Simulation summary

* BeSc2SiN4 (I-42m): LDA conduction-band effective mass 0.50 m_e
* CrMn2Pt (Fm-3m): rSCAN (remark: doubtful: the run may have ended in a false, metastable or unconverged electronic or spin state) electronic DOS in a window of about ±0.2 eV centered on the Fermi energy 2.098 states/eV per atom, mean Fermi speed 1.487 10⁵ m/s, near-EF spin polarization -30.82 %, maximum local spin moment 3.730 Bohr magnetons
* C2H4N4 (P2_1/c), under 0.5 GPa pressure: rVV10 hole effective mass (harmonic mean over directions) 5.337 m_e
* Zn2InPN4 (I-4): HSE06 computed bandgap energy 2.8 eV
* Fe8Al3 (R-3m), spins ferromagnetic: LDA (remark: doubtful: it includes the strain energy of another functional's geometry) enthalpy of formation -0.2 eV/atom
* Ba2LaTaO6 (C2/m), -0.5% uniaxial strain along [100]: PBEsol volume 16 Å^3/atom
* Nb5Ir (Cmmm), under 8 GPa pressure: LDA computed bandgap energy 0.0 eV
* C10H8Br2Fe (P2_1), under 4 GPa pressure: SCAN+rVV10 volume 9 Å^3/atom; vs experimental value: C10H8Br2Fe (P21) at ambient pressure: volume = 11.53 Å³/atom (100 K, diffraction)
* FeTa2TeS5 (Cm): MGGAC computed bandgap energy 0.0 eV
* GeBi2Te4 (R-3m): r2SCAN+rVV10 unit-cell edge length a 4.340 angstrom, c 41.94 angstrom, mass density 7.289 g/cm^3, ⟨dNN⟩ 3.030 angstrom; vs experimental value: a = 4.322 Å (trigonal), density = 7.54 g/cm³ (hexagonal, experimental density)
* Hf8Ni4As3P (Cm), +1.5% isotropic strain within the (001) plane: SevenNet-l3i5 (machine-learned potential) volume 17 Å^3/atom
* ZnSnBi2 (I-42d): r2SCAN electronic DOS in a window of about ±0.2 eV centered on the Fermi energy 0.056 states/eV per atom